Calculated properties

r²SCAN+rVV10 gives Fe4TiZr3H4 (#42) (remark: doubtful) a DOS spin polarization near E_F of 10.83 % and a maximum spin magnetic moment on a single atom of 1.673 μB.
AM05 predicts that the point defect Br_Cl (6-fold site) in FeLi6Cl8 (#225) (12.5% Br) has a DOS spin polarization near E_F of -100 %, a total spin moment m_s of the cell of 4 μB and a maximum spin magnetic moment on a single atom of 3.452 μB.
r²SCAN gives a (110) slab of Ni4Pt4CoFe (#99) (3.8 Å film) (remark: doubtful) a DOS spin polarization near E_F of -51.93 %.
r²SCAN predicts that Al substituting for Fe in Heusler FeCo2Ge (Fm-3m) (1 in 8) (remark: doubtful) has a DOS spin polarization near E_F of 41.77 %.
HISS predicts that a (11-20) slab of Cu2AgNi (#160) (5.3 Å film) (remark: doubtful) has a DOS spin polarization near E_F of -1.42 %.
r²SCAN gives the point defect Cr_Ti in Pt9Ti2Zr (#123) (1 in 4) a DOS spin polarization near E_F of 25.19 %, a total spin moment m_s of the cell of 3.688 μB and a maximum spin magnetic moment on a single atom of 3.558 μB.
HSE predicts that a (001) slab of Ga6Co5Fe (#71) (6.0 Å film) (remark: doubtful) has a DOS spin polarization near E_F of 39.04 %.
rev-vdW-DF2 predicts that a (111) slab of NiCo3 (#221) (8.0 Å film) (remark: doubtful) has a DOS spin polarization near E_F of -73.09 %.
GGA-PBEsol predicts that a (11-20) slab of Al4Cu2Co (#166) (4.1 Å film) has a DOS spin polarization near E_F of -15.83 % and a maximum spin magnetic moment on a single atom of 1.429 μB.
r²SCAN+rVV10 predicts that La3Cu2BiO8 (P4mm) has a DOS spin polarization near E_F of -1.01 % and a maximum spin magnetic moment on a single atom of 0.037 μB.
GGA-PBEsol gives a (110) slab of L21 GaRu2Mn (4.2 Å film) (remark: not the ground state) a DOS spin polarization near E_F of 20.73 % and a maximum spin magnetic moment on a single atom of 2.931 μB.
r²SCAN+rVV10 predicts that a (110) slab of Ni4CoFe (#25) (4.0 Å film) (remark: doubtful) has a DOS spin polarization near E_F of -71.82 %.
r²SCAN predicts that the point defect Ta_Mo in MoSnO4 (#109) (1 in 4) (remark: not the ground state) has a DOS spin polarization near E_F of 87.61 %, a total spin moment m_s of the cell of 6.995 μB and a maximum spin magnetic moment on a single atom of 1.668 μB.
GGA-PBEsol predicts that Sn substituting for Al in Cr2AlC (R-3m) (1 in 7) (remark: doubtful: the average over energy may be far from the value at the Fermi level itself, and can even change the other way) has a DOS spin polarization near E_F of -11.99 %.
r²SCAN gives a (110) slab of Al2AgMn (#123) (3.9 Å film) a DOS spin polarization near E_F of -25.07 % and a maximum spin magnetic moment on a single atom of 3.860 μB.
r²SCAN gives the neutral point defect O_i in PtFeSc2 (#225) (32-atom cell) a DOS spin polarization near E_F of -42.47 % and a maximum spin magnetic moment on a single atom of 2.405 μB.
r²SCAN predicts that NbVO4 (#119) has a DOS spin polarization near E_F of 91.07 % and a maximum spin magnetic moment on a single atom of 1.603 μB.
HSE predicts that the neutral point defect C_i in Co3Y2Ge (#166) (24-atom cell) has a DOS spin polarization near E_F of 7.32 %, a total spin moment m_s of the cell of 14.91 μB and a maximum spin magnetic moment on a single atom of 1.740 μB.
optB86b-vdW gives Fe11Si5 (#221) (remark: doubtful: the average over energy may be far from the value at the Fermi level itself, and can even change the other way) a DOS spin polarization near E_F of 40.03 %.
GGA-PBEsol gives the point defect Bi_Mn (12-fold site) in tetramanganese nitride (#221) (3.12% Bi) (remark: doubtful: the cells may be in different spin or electronic states, so their differences needn't come from the stated change) a DOS spin polarization near E_F of -26.49 %, a total spin moment m_s of the cell of 6.293 μB and a maximum spin magnetic moment on a single atom of 3.034 μB.
r²SCAN gives a (100) slab of Cu2Ni3Co (#31) (3.7 Å film) (remark: doubtful) a DOS spin polarization near E_F of -56.86 %.
r²SCAN gives the point defect Fe_Cu in Ir4Cu3CaO12 (#204) (1 in 6) a DOS spin polarization near E_F of 39.05 %, a total spin moment m_s of the cell of 1.033 μB and a maximum spin magnetic moment on a single atom of 2.636 μB.
r²SCAN predicts that the neutral point defect V_Sr (site 2 of 2) in NiIrSr2 (#160) (28-atom cell) has a DOS spin polarization near E_F of -31.31 % and a maximum spin magnetic moment on a single atom of 0.384 μB.
BEEF-vdW gives Ni4Pd3Pt (#12) (remark: doubtful: the average over energy may be far from the value at the Fermi level itself, and can even change the other way) a DOS spin polarization near E_F of -57.03 %.
GGA-PBEsol predicts that the point defect Mo_Ti in NiCo3Ti2 (#166) (1 in 8) has a DOS spin polarization near E_F of -9.72 %, a total spin moment m_s of the cell of 4.253 μB and a maximum spin magnetic moment on a single atom of 0.423 μB.
GGA-PBEsol predicts that the point defect K_Ba in NbCu2NdBa2O8 (#123) (1 in 4) (remark: doubtful) has a DOS spin polarization near E_F of 66.52 % and a total spin moment m_s of the cell of 4.632 μB.
GGA-PBEsol predicts that a (100) slab of CoNdSb2 (#129) (4.3 Å film) (remark: doubtful: the cells may be in different spin or electronic states, so their differences needn't come from the stated change) has a DOS spin polarization near E_F of 79.47 %.
HSE predicts that Ni7Fe5 (#12) (remark: doubtful: the cells may be in different spin or electronic states, so their differences needn't come from the stated change) has a DOS spin polarization near E_F of -44.59 % and a maximum spin magnetic moment on a single atom of 3.246 μB.
GAM gives a (110) slab of post-perovskite calcium iridate (9.0 Å film) a DOS spin polarization near E_F of 0.23 %.
When V5S8 (C2/m) is measured, the ordered moment is 1.5 μB (for V, neutron diffraction). optB88-vdW predicts that pentavanadium octasulfide (#12) has a DOS spin polarization near E_F of 14.86 % and a maximum spin magnetic moment on a single atom of 1.790 μB.
r²SCAN predicts that Nb substituting for Sc in Sc3Ir2CoSn3 (P-62m) (1 in 9) has a DOS spin polarization near E_F of -18.06 %.
HSEsol gives Ti3Ag2Al (P4/mmm) a DOS spin polarization near E_F of 9.23 % and a maximum spin magnetic moment on a single atom of 0.993 μB.